[PBE0] fergusonite lanthanum niobate (remark: doubtful: this method may have relaxed the cell to another structure than the given one): calculated max. energy gap near EF = 6.469 eV, calculated highest occupied to lowest unoccupied eigenvalue gap = 6.469 eV [expt.: band gap 4.35 eV (monoclinic fergusonite, powder, UV-vis diffuse reflectance)]
[MS-PBEl] SrMgNiGa [R3m], (11-20) surface, 4.2 Å film: calculated energy band gap = 0.0 eV
[r²SCAN] IrNi2Sb6 [P-31m, no. 162], (10-10) slab, thickness t = 11.5 Å: average nearest-neighbor distance = 2.502 Å, extent of the slab's atomic coordinates along the surface normal = 9.577 Å, min. internuclear distance = 2.441 Å
[GGA-PBEsol] Al3InN3P [P3m1, no. 156], S_{P}, 1/4 substitution: density of states N(E) averaged over approximately EF ± 0.4 eV = 0.076 states/eV per atom